r²SCAN predicts that germanium at the aluminum position in ordered W<sub>1.5</sub>Mo<sub>1.5</sub>Al [#155] (1/8 substitution) has a DOS near E<sub>F</sub> (about ±0.4 eV) of 0.411 states/eV per atom.
rSCAN predicts that tungsten at the manganese position in G-phase MnAl<sub>12</sub> (1/4 substitution) has a DOS near E<sub>F</sub> (about ±0.4 eV) of 0.282 states/eV per atom.
As measured, BaAl2Ge2 (I4/mmm) has a volume of 23.56 Å³/atom (diffraction). optB88-vdW predicts that BaAl<sub>2</sub>Ge<sub>2</sub> [#69] has a mean atomic volume of 24 Å³ per atom.
SevenNet-0 (machine-learned potential) predicts that Sc<sub>4</sub>SiSe<sub>3</sub> [#139] has an elastic constant C<sub>44</sub> of 19.64 GPa, a Hill-averaged Poisson ratio of 0.314, an aggregate compressional wave velocity V<sub>P</sub> of 5.146 km/s, a transverse acoustic velocity v<sub>T</sub> in polycrystalline form of 2.681 km/s and a Debye temperature from elastic constants of 324.2 K.